* CuAu-ordered AsGa2Sb (P-4m2), under biaxial strain of +1.6% in the (100) plane, other dimensions fixed: optB88-vdW (remark: without LO-TO splitting) highest-frequency Γ mode without LO–TO splitting 227 cm^-1
* Al8CoIrRh2Ru4 (Cmmm): vdW-DF-C09 heat of formation -0.78 eV atom⁻¹
* IPRu (P-6m2): rev-vdW-DF2 ρ_calc 6.767 g/cm³, avg. NN distance r_NN 2.563 Å, unit-cell parameter a 3.509 Å, c lattice constant 11.92 Å, ⟨d⟩ from the Ru site to its 6 NNs 2.563 Å
* SnGeSi2O8 (Cmmm): DFT (PBE) (remark: without LO-TO splitting) highest-frequency Γ mode without LO–TO splitting 835 cm^-1
* CSi11 (Pm), biaxial ε_∥ = -1%, (001) plane: DFT (PBE) theoretical band gap 0.00 eV
* AlGa2P3 (P3m1), constrained to the Ga2AlAs3 lattice: DFT (PBEsol) reciprocal of the direction-averaged inverse hole effective mass 0.182 mₑ, Hill-averaged shear modulus G_H 45.06 GPa, VRH Young's modulus 103.0 GPa, stiffness matrix element C11 113.7 GPa, stiffness matrix element C12 18.69 GPa
* GeMg2O4Zn (R3m): SevenNet-l3i5 (machine-learned potential) (remark: without LO-TO splitting) highest-frequency Γ mode without LO–TO splitting 573 cm^-1
* O2Si (P213), uniaxial strain ε = -1.2% along [110]: BKS (force field) atomic volume 13.9 Å3/atom; vs experiment: unstrained O2Si (P213): volume = 15.29 Å³/atom (diffraction)
* Re2TaTi (P2/m), biaxial ε_∥ = -1.5%, (001) plane: DFT (PBEsol) atomic volume 15.2 Å3/atom
* Li2NbO6Ta (C2): MS2 reciprocal of the direction-averaged inverse hole effective mass 1.587 mₑ
* Al2IN (P-6m2), constrained to the Ga2NI lattice: DFT-LDA DOS within ~0.2 eV of E_F 0.166 states/eV per atom
* K2O4W (C2/m), biaxial ε_∥ = +0.8%, (001) plane: DFT (PBEsol) theoretical band gap 4.55 eV
* TaVW2 (P2/m): PET-OMat-S (machine-learned potential) Hill-averaged shear modulus G_H 67.08 GPa, VRH Young's modulus 183.7 GPa, Hill-averaged Poisson ratio 0.369, polycrystalline longitudinal sound velocity 4.558 km s⁻¹, isotropic aggregate V_S 2.075 km s⁻¹, Debye temperature (elastic) 276.5 K
* Sc2Ge2Te5 (P-3m1), +2% uniaxial strain along [1-100]: LDA (VWN) (remark: doubtful: it includes the strain energy of another functional's geometry) E_strain 7.300 meV per atom
* AlAs (R-3m), on the lattice of AlSb: DFT (PBE) stiffness matrix element C44 -4.49 GPa
* HgZn5Te6 (Cm): r2SCAN meta-GGA unit-cell parameter a 7.575 Å, lattice constant b 13.12 Å, c lattice constant 7.577 Å, ρ_calc 6.046 g/cm³, avg. NN distance r_NN 2.657 Å, β angle of the conventional unit cell 109.4 degrees
* NiW (P4/mmm): DFT (PBEsol) atomic volume 13.0 Å3/atom
* BrCa2Cl5Cs2 (Cmmm): DFT (PBEsol) ρ_calc 3.172 g/cm³, avg. NN distance r_NN 2.907 Å, unit-cell parameter a 10.70 Å, lattice constant b 11.03 Å, c lattice constant 5.350 Å, ⟨d⟩ from the Ca site to its 6 NNs 2.703 Å
* Na4SSe (P4/mmm): GW (G0W0@PBE) theoretical band gap 3.91 eV
* Bi2FeMnO6 (R3): MACE-MPA-0 (machine-learned potential) atomic volume 13.0 Å3/atom
* 8H-CSi (P63mc), starting from the P63mc structure: DFT (PBEsol) stiffness matrix element C33 546.5 GPa, stiffness matrix element C44 160.9 GPa, Hill-averaged Poisson ratio 0.171, H_V (empirical estimate) 28.19 GPa, polycrystalline longitudinal sound velocity 12.10 km s⁻¹, isotropic aggregate V_S 7.619 km s⁻¹; vs experiment: CSi (phase not stated): longitudinal speed of sound = 12000 m/s (ceramic, sintered), transverse speed of sound = 7.27 km/s (approximate); CSi (α, P63mc): Poisson's ratio = 0.19 (ceramic), Vickers hardness = 24 GPa (298 K, approximate value, micro Vickers indentation)
* Co9MoTa2 (R3m): MACE-MPA-0 (machine-learned potential) Hill-averaged shear modulus G_H 108.6 GPa, VRH Young's modulus 281.9 GPa, stiffness matrix element C11 395.6 GPa, stiffness matrix element C12 169.4 GPa, stiffness matrix element C13 138.6 GPa, stiffness matrix element C33 407.6 GPa
* Ba2Cu3LuO6 (P4/mmm), uniaxial strain ε = +2.4% along [001]: DFT-LDA (remark: doubtful) DOS within ~0.4 eV of E_F 0.227 states/eV per atom
* O3RuTi (R3c), biaxial ε_∥ = -2%, (0001) plane: MACE-MPA-0 (machine-learned potential) atomic volume 10.3 Å3/atom